Simulation summary

Task: estimate the WC result for bcc Rb.
Answer: density of states within about 0.2 eV of the Fermi level 0.887 states/eV per atom and mean Fermi velocity 7.311 10⁵ m/s

Experimentally, Cs2O (R-3m) at ambient pressure has a smallest direct gap of 2.2 eV (powder, 4.2 K, optical absorption).
Task: estimate the PBE result for anti-CdCl2-type Cs$_{2}$O (at 1 GPa).
Answer: calculated smallest direct gap 1.893 eV

Task: estimate the PBE result for ordered Sr$_{0.5}$Ba$_{0.5}$TiO$_{3}$ (Fm-3m, no. 225).
Answer: density 5.489 g/cm³, mean distance to the nearest neighbour 2.155 Å, lattice constant a 7.959 Å and mean distance from the Ba site to its 8 nearest neighbours 2.814 Å

Q: What does PET-OMat-S (machine-learned potential) give for CoRhNiAl$_{3}$ (P4mm, no. 99)?
A: The volume is 12.4 Å³/atom.